compound	symmetry	system	theory	remark	result	experimental value
trigonal MgZnO$_{2}$	P3m1, No. 156	+3% biaxial strain in the (0001) plane	LDA	-	lattice parameter a 3.327 Å; unit-cell edge length c 19.34 Å; ρ 4.361 g cm⁻³; mean nearest-neighbour distance 1.969 Å; shortest O–neighbor distance in the first coordination shell 1.960 Å; distance from O to its farthest first-shell neighbor 1.999 Å	-
rhombohedral LiCuClBr	R3m, No. 160	-	PBE	-	lattice parameter a 4.013 Å; unit-cell edge length c 19.31 Å; ρ 3.438 g cm⁻³; mean nearest-neighbour distance 2.392 Å	-
Ga5P3As2	R3m	-4.5% uniaxial strain along [1-100]	PBE	-	lattice parameter a 3.843 Å; unit-cell edge length c 48.81 Å; ρ 4.585 g cm⁻³; mean nearest-neighbour distance 2.379 Å; shortest P–neighbor distance in the first coordination shell 2.363 Å; distance from P to its farthest first-shell neighbor 2.401 Å	-
NbTi3O8	C2/m	-2.4% uniaxial strain along [100]	PBE	-	lattice parameter a 9.187 Å; lattice parameter b 6.001 Å; unit-cell edge length c 4.773 Å; ρ 4.600 g cm⁻³; mean nearest-neighbour distance 1.982 Å; shortest Nb–neighbor distance in the first coordination shell 2.000 Å	-
WMoSe2Te2	P3m1	-	rev-vdW-DF2	-	lattice parameter a 3.418 Å; unit-cell edge length c 27.13 Å; ρ 8.384 g cm⁻³; mean nearest-neighbour distance 2.613 Å; shortest Mo–neighbor distance in the first coordination shell 2.555 Å; distance from Mo to its farthest first-shell neighbor 2.722 Å	-
tetragonal PbTiO3	P4mm	+1% biaxial strain in the (110) plane	PBE	-	lattice parameter a 3.849 Å; unit-cell edge length c 4.802 Å; ρ 7.075 g cm⁻³; mean nearest-neighbour distance 1.992 Å; shortest O–neighbor distance in the first coordination shell 1.738 Å; distance from O to its farthest first-shell neighbor 1.996 Å	unstrained PbTiO3 (P4mm): density 7.72 g/cm³ (ceramic); unstrained PbTiO3 (tetragonal, P4mm): a = 3.902, c = 4.147 Å
Ge2Sb2Te5	Cm	+1.2% biaxial strain in the (100) plane	r2SCAN	-	lattice parameter a 13.68 Å; lattice parameter b 6.156 Å; unit-cell edge length c 9.705 Å; ρ 5.848 g cm⁻³; mean nearest-neighbour distance 2.813 Å; shortest Te–neighbor distance in the first coordination shell 2.702 Å	unstrained Ge2Sb2Te5 (phase not stated): density 6.15 g/cm³ (approximate)
orthorhombic Ni$_{2}$InSb	Pmn2$_{1}$, No. 31	-2% uniaxial strain along [010]	PBEsol	-	lattice parameter a 3.856 Å; lattice parameter b 5.976 Å; unit-cell edge length c 5.565 Å; ρ 9.166 g cm⁻³; mean nearest-neighbour distance 2.547 Å; shortest Sb–neighbor distance in the first coordination shell 2.492 Å	-
tetragonal hafnium titanate	I-4m2, No. 119	-	PBE	-	lattice parameter a 3.911 Å; unit-cell edge length c 10.15 Å; ρ 6.213 g cm⁻³; mean nearest-neighbour distance 1.997 Å	HfTiO4 (Pbcn): density 7.21 g/cm³
Ta3SeI7	P63mc	at 4 GPa	PBE+D3(BJ)	-	lattice parameter a 7.370 Å; unit-cell edge length c 12.77 Å; ρ 8.347 g cm⁻³; mean nearest-neighbour distance 2.704 Å; shortest Ta–neighbor distance in the first coordination shell 2.528 Å; distance from Ta to its farthest first-shell neighbor 2.946 Å	-
W2Mo2S7Se	Cm	-1% uniaxial strain along [001]	PBE+D3(BJ)	-	lattice parameter a 25.01 Å; lattice parameter b 3.174 Å; unit-cell edge length c 5.428 Å; ρ 6.812 g cm⁻³; mean nearest-neighbour distance 2.406 Å; shortest S–neighbor distance in the first coordination shell 2.387 Å	-
orthorhombic V$_{2}$TaNbO$_{8}$	C222, No. 21	-3% biaxial strain in the (001) plane	PBE	-	lattice parameter a 5.343 Å; lattice parameter b 9.542 Å; unit-cell edge length c 5.686 Å; ρ 5.771 g cm⁻³; mean nearest-neighbour distance 1.983 Å; shortest O–neighbor distance in the first coordination shell 1.978 Å	-
trigonal MgCd$_{3}$Zn$_{2}$S$_{6}$	P3m1, No. 156	+1% biaxial strain in the (0001) plane	PBE	-	lattice parameter a 4.084 Å; unit-cell edge length c 19.81 Å; ρ 3.972 g cm⁻³; mean nearest-neighbour distance 2.444 Å; shortest Zn–neighbor distance in the first coordination shell 2.352 Å; distance from Zn to its farthest first-shell neighbor 2.455 Å	-
rutile titanium(IV) oxide	P4$_{2}$/mnm, No. 136	+2% uniaxial strain along [001]	PBEsol	-	lattice parameter a 4.563 Å; unit-cell edge length c 3.002 Å; ρ 4.244 g cm⁻³; mean nearest-neighbour distance 1.960 Å; shortest O–neighbor distance in the first coordination shell 1.960 Å; distance from O to its farthest first-shell neighbor 1.966 Å	unstrained TiO2 (rutile, P42/mnm): a = 4.58 Å, density 4.26 g/cm³ (white pigment)
LiNbO3-type InFeO3	R3c	-1% biaxial strain in the (11-20) plane	r2SCAN	not the ground state	lattice parameter a 5.276 Å; unit-cell edge length c 13.99 Å; ρ 6.401 g cm⁻³; mean nearest-neighbour distance 1.974 Å; shortest O–neighbor distance in the first coordination shell 1.934 Å; distance from O to its farthest first-shell neighbor 2.248 Å	-
Y2Sc3N5	C2/m	-0.75% biaxial strain in the (001) plane	PBE	-	lattice parameter a 10.88 Å; lattice parameter b 3.273 Å; unit-cell edge length c 8.101 Å; ρ 5.039 g cm⁻³; mean nearest-neighbour distance 2.274 Å; shortest Sc–neighbor distance in the first coordination shell 2.245 Å	-
Mn3FeNi4	P4/mmm	+2% biaxial strain in the (001) plane	PBEsol	-	lattice parameter a 2.752 Å; unit-cell edge length c 12.33 Å; ρ 8.104 g cm⁻³; mean nearest-neighbour distance 2.478 Å; shortest Ni–neighbor distance in the first coordination shell 2.464 Å; distance from Ni to its farthest first-shell neighbor 2.752 Å	-
NiN6H12O4	C2/m	+1.2% uniaxial strain along [010]	r²SCAN+rVV10	-	lattice parameter a 10.43 Å; lattice parameter b 6.662 Å; unit-cell edge length c 5.742 Å; ρ 2.010 g cm⁻³; mean nearest-neighbour distance 1.128 Å; shortest H–neighbor distance in the first coordination shell 1.020 Å	NiN6H12O4 (C2/m): a = 10.628, b = 6.887, c = 5.974 Å (single crystal, 295 K, single-crystal X-ray diffraction, on the paper's own axes); unstrained NiN6H12O4 (trans, monoclinic, C2/m): density 1.82 g/cm³ (295 K)
fluorite-type nickel disilicide	-	at 16 GPa	PBE	-	lattice parameter a 5.284 Å; ρ 5.172 g cm⁻³; mean nearest-neighbour distance 2.288 Å; shortest Si–neighbor distance in the first coordination shell 2.288 Å; distance from Si to its farthest first-shell neighbor 2.288 Å; ΔV/V$_{0}$ -8.591 %	NiSi2 (Fm-3m) at ambient pressure: a = 5.407 Å (bulk); NiSi2 (cubic, Fm-3m) at ambient pressure: density 4.803 g/cm³
TiWN2	P-6m2	-1% biaxial strain in the (0001) plane	PBEsol	-	lattice parameter a 2.838 Å; unit-cell edge length c 5.458 Å; ρ 11.32 g cm⁻³; mean nearest-neighbour distance 2.122 Å; shortest N–neighbor distance in the first coordination shell 2.111 Å; distance from N to its farthest first-shell neighbor 2.154 Å	-
monoclinic ZrTa$_{2}$W$_{3}$C$_{6}$	Cm, No. 8	-1.6% uniaxial strain along [010]	PBE	-	lattice parameter a 16.49 Å; lattice parameter b 3.096 Å; unit-cell edge length c 5.501 Å; ρ 13.47 g cm⁻³; mean nearest-neighbour distance 2.170 Å; shortest C–neighbor distance in the first coordination shell 2.094 Å	-
trigonal TaNbSSe$_{3}$	P3m1, No. 156	-	PBE+D3(BJ)	-	lattice parameter a 3.392 Å; unit-cell edge length c 24.32 Å; ρ 7.438 g cm⁻³; mean nearest-neighbour distance 2.550 Å; shortest S–neighbor distance in the first coordination shell 2.469 Å; distance from S to its farthest first-shell neighbor 2.471 Å	-
cinnabar-type mercury(II) selenide	-	-0.5% biaxial strain in the (0001) plane	PBE+D3(BJ)	-	lattice parameter a 4.263 Å; unit-cell edge length c 9.826 Å; ρ 9.007 g cm⁻³; mean nearest-neighbour distance 2.565 Å; shortest Se–neighbor distance in the first coordination shell 2.565 Å; distance from Se to its farthest first-shell neighbor 2.565 Å	unstrained HgSe (zinc blende, F-43m): density 8.11 g/cm³
monoclinic Na$_{2}$CoNiO$_{3}$	C2/c, No. 15	-	PBE+U	-	lattice parameter a 12.64 Å; lattice parameter b 11.04 Å; unit-cell edge length c 5.560 Å; interaxial angle β in the conventional cell 114.5 degrees	-
trigonal SnSeTe	P3m1, No. 156	-1.5% uniaxial strain along [1-100]	PBE+D3(BJ)	-	lattice parameter a 4.072 Å; unit-cell edge length c 5.601 Å; ρ 6.661 g cm⁻³; mean nearest-neighbour distance 2.880 Å; shortest Te–neighbor distance in the first coordination shell 2.963 Å; distance from Te to its farthest first-shell neighbor 3.257 Å	-
ordered PbS0.2Se0.2Te0.6	I4mm, tetragonal	-1.6% [001] uniaxial strain	PBE	-	lattice parameter a 4.541 Å; unit-cell edge length c 31.44 Å; ρ 7.838 g cm⁻³; mean nearest-neighbour distance 3.072 Å; shortest Se–neighbor distance in the first coordination shell 2.981 Å; distance from Se to its farthest first-shell neighbor 3.213 Å	-
tetragonal SnGe$_{3}$	P-4m2, No. 115	-1% biaxial strain in the (110) plane	PBEsol	-	lattice parameter a 4.167 Å; unit-cell edge length c 5.853 Å; ρ 5.500 g cm⁻³; mean nearest-neighbour distance 2.518 Å; shortest Sn–neighbor distance in the first coordination shell 2.606 Å; distance from Sn to its farthest first-shell neighbor 2.606 Å	-
LiAg3Rh2O6	C2/m	-	PBE	-	lattice parameter a 5.298 Å; lattice parameter b 9.163 Å; unit-cell edge length c 6.536 Å; ρ 6.878 g cm⁻³; mean nearest-neighbour distance 2.040 Å; interaxial angle β in the conventional cell 105.8 degrees	-
monoclinic Na$_{3}$HF$_{2}$	C2/m, No. 12	-1.6% uniaxial strain along [100]	PBE	-	lattice parameter a 10.43 Å; lattice parameter b 4.743 Å; unit-cell edge length c 6.711 Å; ρ 2.275 g cm⁻³; mean nearest-neighbour distance 2.333 Å; shortest F–neighbor distance in the first coordination shell 2.321 Å	-
trigonal elemental selenium	P3$_{1}$21, No. 152	-	PBE+D3(BJ)	-	lattice parameter a 4.052 Å; unit-cell edge length c 5.133 Å; ρ 5.390 g cm⁻³; mean nearest-neighbour distance 2.445 Å; shortest Se–neighbor distance in the first coordination shell 2.445 Å; distance from Se to its farthest first-shell neighbor 2.445 Å	a = 4.368, c = 4.958 Å (trigonal chain structure, x-ray diffraction), density 4.8 g/cm³ (grey, 298 K)
rutile hafnium(IV) oxide	-	-1.5% biaxial strain in the (001) plane	PBE	-	lattice parameter a 4.803 Å; unit-cell edge length c 3.272 Å; ρ 9.263 g cm⁻³; mean nearest-neighbour distance 2.078 Å; shortest O–neighbor distance in the first coordination shell 2.078 Å; distance from O to its farthest first-shell neighbor 2.101 Å	unstrained HfO2 (phase not stated): density 10.108 g/cm³ (X-ray diffraction)
In5Ga3P3Sb5	Pm	+2.4% biaxial strain in the (100) plane	r2SCAN	-	lattice parameter a 7.412 Å; lattice parameter b 4.449 Å; unit-cell edge length c 14.79 Å; ρ 5.153 g cm⁻³; mean nearest-neighbour distance 2.600 Å; shortest In–neighbor distance in the first coordination shell 2.610 Å	-